Au2HgSnTe4 (I-42m), at 1 GPa / PBEsol / average volume per atom: 32 Å³/atom
alpha-lithium aluminium oxide (R-3m, #166), -0.5% [0001] uniaxial strain / PBE / avg. transverse strain εT: 0.030 %
cubic SrTiO3 (Pm-3m), +2.4% biaxial strain in the (110) plane, other dimensions held / MS2 / computed minimum vertical band gap: 2.418 eV [experiment: unstrained SrTiO3 (Pm-3m): smallest direct gap = 3.85 eV (spectroscopic ellipsometry at room temperature)]
ordered GeHf0.5Zr0.5O3 (R3m, #160) / AM05 / directional harmonic mean hole mass ⟨1/mh*⟩⁻¹: 1.532 m_0
α-manganous sulfate / PBE+U / length of lattice vector a: 5.317 Å / length of lattice vector b: 8.216 Å / c-axis length: 6.956 Å [experiment: a = 5.267, b = 8.046, c = 6.848 Å (diffraction, on the paper's own axes)]
copper indium oxide (P3m1, #156), +1% [0001] uniaxial strain / PET-OMAD-S (machine-learned potential) / energy relative to the unstrained structure: 0.365 meV/atom / longitudinal stress in uniaxial tension (+) or compression (−): 0.829 GPa
cubic strontium hafnium oxide (Pm-3m, #221) / PBEsol (remark: doubtful) / frequency of the lowest Γ-point optical mode (negative values denote imaginary frequencies): -33.84 cm⁻¹
hafnium(IV) oxide (P4_2/nmc, #137) / RPBE (remark: doubtful: it includes the strain energy of another functional's geometry) / ΔE (vs. Pca21 phase): 26.86 meV/atom
AsB2Sb (R3m, #160) / r2SCAN / ρ: 5.681 g/cc / mean NN distance: 2.121 Å / length of lattice vector a: 3.558 Å / c-axis length: 17.46 Å / average nearest-neighbor distance at the 4-coordinate As site: 2.133 Å
ordered Hg0.5Zn0.5S0.5Se0.5 (R3m, #160), +1% isotropic strain within the (0001) plane / PBE (remark: without LO-TO splitting) / ω_max(Γ): 252 cm⁻¹
ordered GaTe0.5Se0.5 (P4_2/mcm, #132) / PBE / ρ: 5.460 g/cc / mean NN distance: 2.741 Å / length of lattice vector a: 8.048 Å / c-axis length: 6.499 Å
PtNi3 (C2/m), +2% uniaxial strain along [010], other dimensions held / PBE / mean NN distance: 2.497 Å / d_min(Ni–first shell): 2.453 Å / distance from Ni to its farthest first-shell neighbor: 2.813 Å
TiSiO4 (C2), +1.5% biaxial strain in the (001) plane / PET-OMat-S (machine-learned potential) / average volume per atom: 21 Å³/atom
ordered Sn0.5Si0.5O2 (C2, #5) / PBE / average volume per atom: 19 Å³/atom
ordered Rb0.5Li0.5Te0.25Se0.75 (P3m1, #156), at 0.5 gigapascals / WC / directional harmonic mean hole mass ⟨1/mh*⟩⁻¹: 1.103 m_0
Ti3Ta2NbC6 (P3m1), +1.6% biaxial strain in the (0001) plane / PBEsol / average volume per atom: 11 Å³/atom
intermetallic FeRu (P4/nmm, #129) / AM05 / net spin moment: 1.1 μ_B/atom
magnesium zinc oxide MgZn5O6 (P3m1, #156), biaxially strained by +2% in the (0001) plane, cell otherwise fixed / PBEsol / effective mass of electrons: 0.17 m_0
ZrCl4 (P2/c), +2.4% uniaxial strain along [100] / PBE+D3(BJ) / distance from Zr to its farthest first-shell neighbor: 2.675 Å / avg. transverse strain εT: -0.659 %
hafnium molybdenum carbide Hf5MoC4 (P-3m1, #164), at 8 gigapascals / PBEsol / DOS within ~0.2 eV of EF: 0.376 states/eV per atom
HfSe2SnTe2 (P3m1, #156), at the lattice parameters of HfPtSe2Te2 / SCAN / DOS within ~0.2 eV of EF: 0.183 states/eV per atom
sodium iodide (Cmmm, #65) / LDA (VWN) / computed band gap: 2.2 eV [experiment: NaI (phase not stated): band gap = 5.9 eV (single crystal, direct)]
hafnium molybdenum nitride HfMoN2 (P-6, #174), +3% [0001] uniaxial strain / PBE / length of lattice vector a: 5.243 Å / c-axis length: 6.035 Å / ρ: 10.49 g/cc / mean NN distance: 2.073 Å / d_min(Mo–first shell): 1.996 Å / distance from Mo to its farthest first-shell neighbor: 2.209 Å
C3Ge2Sn (Imm2, #44) / PBEsol / ρ: 6.320 g/cc / mean NN distance: 2.003 Å / length of lattice vector a: 3.329 Å / length of lattice vector b: 10.01 Å / c-axis length: 4.731 Å / average nearest-neighbor distance at the 4-coordinate Ge site: 1.991 Å